Computed values

Compound & Symmetry & System & Theory & Remark & Workfunction [eV] & observed \\
\hline
(10$\bar{1}$0)-oriented trigonal MoVN$_{2}$ surface & P$\bar{3}$m1, #164 & slab thickness = 7.3 Å & r2SCAN meta-GGA & - & 4.43 & - \\
Au (gold) & - & (111) face, slab thickness = 9.3 Å & rSCAN & - & 5.28 & work function 5.5 eV ((111) face, two-photon photoemission) \\
cubic Ru (elemental ruthenium) & Fm$\bar{3}$m, #225 & (111) face, slab thickness = 8.7 Å & DFT (PBE) & - & 4.93 & Ru (hexagonal close packed, P63/mmc): work function 4.71 eV \\
TaAsP & - & (100)-oriented slab, approximately 12 Å thick, indexed in the ordered unit cell, with Si on the outermost As sites & r2SCAN meta-GGA & - & 4.47 & - \\
(11$\bar{2}$0)-oriented hexagonal AuPt surface & P$\bar{6}$m2, #187 & slab thickness = 9.7 Å & DFT (PBEsol) & - & 5.25 & - \\
rhombohedral MgGaAlS$_{4}$ & R3m, #160 & two-dimensional structure, thickness 1 layer & vdW-DF-C09 & doubtful & 7.18 & - \\
B2 HfCo & Pm-3m & (110) surface, 13.2 Å film & DFT (PBEsol) & not the ground state & 4.06 & - \\
HfSSe & - & Bi substituting for Hf in a sheet, 8.33% Bi & DFT (PBE) & doubtful: the k-mesh, or the interpolation on it, may be too coarse & 6.02 & - \\
CoNiAsI & P3m1 & sheet, 1 layer & DFT-LDA & doubtful & 3.71 & - \\
(11$\bar{2}$0)-oriented AlB2-type scandium diboride surface & - & slab thickness = 10.9 Å & DFT-LDA & - & 3.94 & work function 5 eV (single crystal, (11-20) face, synchrotron X-ray photoemission) \\
(101)-oriented β-elemental tin surface & I4$_{1}$/amd, #141 & slab thickness = 17.0 Å & DFT (PBE) & - & 4.01 & Sn (β (white), I41/amd): work function 4.42 eV (photoelectric) \\
(111)-oriented cubic ZnAl$_{3}$ surface & Pm$\bar{3}$m, #221 & slab thickness = 11.6 Å & DFT (PBE) & - & 4.06 & - \\
LaPd2Ge2 & I4/mmm & (100) surface, 6.6 Å film & PBEsol+SOC & - & 4.00 & - \\
(110)-oriented monoclinic SnInAu surface & C2/m, #12 & slab thickness = 10.7 Å & r2SCAN meta-GGA & - & 4.22 & - \\
HfW & Cmmm & (100) surface, 8.3 Å film & DFT-LDA & - & 3.86 & - \\
(001)-oriented tetragonal Cu$_{2}$Co surface & I4/mmm, #139 & slab thickness = 16.5 Å & DFT (PBEsol) & - & 4.74 & - \\
(110)-oriented tetragonal NiCoFe$_{2}$ surface & P4/mmm, #123 & slab thickness = 4.1 Å & AM05 & doubtful: the cells may differ in a second way, such as a distortion that only some of them made, so their differences needn't come from the stated change & 4.55 & - \\
hcp Cu & P63/mmc & (10-11) surface, 9.8 Å film & SCAN & - & 4.66 & Cu (Fm-3m): work function 4.5 eV (approximate) \\
(111)-oriented AuCu3-type Ga$_{3}$Lu surface & - & slab thickness = 9.6 Å & DFT-LDA & - & 4.31 & - \\
(11$\bar{2}$0)-oriented hexagonal Ag$_{3}$Ge surface & P$\bar{6}$m2, #187 & slab thickness = 7.2 Å & DFT-LDA & - & 4.57 & - \\
(010)-oriented orthorhombic PbHgLa$_{2}$Si$_{2}$ surface & Imm2, #44 & slab thickness = 4.6 Å & DFT-LDA & doubtful & 3.09 & - \\
rhombohedral PtTe & R$\bar{3}$m, #166 & two-dimensional structure, thickness 1 layer & r2SCAN+rVV10 & - & 4.83 & - \\
(001)-oriented tetragonal tungsten silicide surface & - & slab thickness = 11.7 Å & DFT (PBEsol) & - & 4.53 & WSi2 (I4/mmm): work function 4.7 eV (approximate mid-value of reported values) \\
(001)-oriented monoclinic Ni$_{3}$Sb$_{4}$ surface & C2/m, #12 & slab thickness = 10.4 Å & DFT (PBEsol) & - & 4.51 & - \\